DFT-PBE run on kalsilite (KAlSiO4) in P63 finished: computed minimum direct band gap = 4.58 eV
DFT-r2SCAN run on MoMn2Al2Si4 in C222 finished: net spin moment = 0.00 μB per atom
r2SCAN+rVV10 run on CuZrTe2Cl6 in P-1 finished: atomic volume = 29.0 Å^3/atom
DFT-r2SCAN run on Sc2Zr3N6 in C2/m, No. 12 finished: net spin moment = 0.00 μB per atom
DFT-HSE06 run on Rb2PdAu2(CN)4 in P-1, No. 2 finished: net spin moment = 0.00 μB per atom
PBEsol+DMFT at 600 K run on K6TcAs4 in P6_3mc, No. 186, double counting: following, kelvin: 600 finished: share of the density of states projected onto magnetic ions at the poorer edge of that gap = 0.0 %
a learned potential, harmonic, on a structure that the potential relaxed and DFT didn't run on Mn5O8 in C2/m, No. 12 finished: lowest zone-center optical phonon frequency (MLIP, imaginary shown as negative) = 180 cm-1, highest Γ-point phonon frequency without LO-TO splitting (machine-learning potential) = 668 cm-1, MLIP-predicted frequency of the softest cell-doubling mode (negative for an unstable mode) = 62 cm-1, most negative phonon frequency (MLIP, 0 if no imaginary modes) = 0 cm-1, maximum phonon frequency (machine-learning potential) = 689 cm-1, average vibrational frequency calculated with a machine-learned force field = 396 cm-1
DFT-HSE06 run on K2Nb2O5S in P4mm, No. 99 finished: computed minimum direct band gap = 2.25 eV
HSEsol run on KAlSe2 in C2/c, No. 15 finished: net spin moment = 0.00 μB per atom
DFT-r2SCAN run on AlB2-type VB2 in P6/mmm, no spin finished: atomic volume = 7.8 Å^3/atom; vs experimental value: VB2 (P6/mmm): volume 7.93 Å³/atom (295 K, diffraction)
DFT-HSE06 run on BiOF in I4_122, No. 98 finished: net spin moment = 0.00 μB per atom
DFT-r2SCAN run on LaAgAs2 in Pnma, No. 62 finished: atomic volume = 22.9 Å^3/atom
DFT-PBEsol run on NiPt3 in P4/mmm, No. 123 finished: net spin moment = 0.00 μB per atom
r2SCAN+rVV10 run on KCuSiAs2 in I-4m2, No. 119 finished: net spin moment = 0.00 μB per atom
DFT-r2SCAN run on YBi3O6 in R-3, No. 148 finished: net spin moment = 0.00 μB per atom
DFT-r2SCAN run on Bi2TeO6 in Cmce, No. 64 finished: formation energy = -1.25 eV/atom
r2SCAN+U run on Cs2KFeF6 in Fm-3m finished: atomic volume = 18.5 Å^3/atom
DFT (LDA) run on GdMgTl2 in Fm-3m, No. 225 finished: maximum magnetic moment on an individual atom = 6.85 Bohr magnetons, spontaneous magnetization = 0.00 T, magnitude of the spin polarization at the Fermi level = 0.0 %, min(E_non-FM) − EFM = -6 meV per magnetic atom
r2SCAN+D4 run on HAsOBr2 in P-1 finished: computed minimum direct band gap = 3.52 eV
DFT-HSE06 run on LiBiO2 in P4mm finished: computed minimum direct band gap = 2.57 eV
DFT-r2SCAN run on K2Nb2O5F in P4/mmm finished: formation energy = -2.77 eV/atom
r2SCAN+rVV10 run on SrCaLaI7 in C2/m, No. 12 finished: net spin moment = 0.00 μB per atom
r2SCAN+rVV10 run on FeOCl-type ZrNBr finished: density = 4.77 g/cm³, ΔE vs. competing phases = 43 meV per atom, atomization energy per atom = 5.99 eV/atom
DFT-r2SCAN run on Ca4Se3Cl2 in C2/m, No. 12 finished: ion-clamped dielectric constant (r²SCAN) = 3.92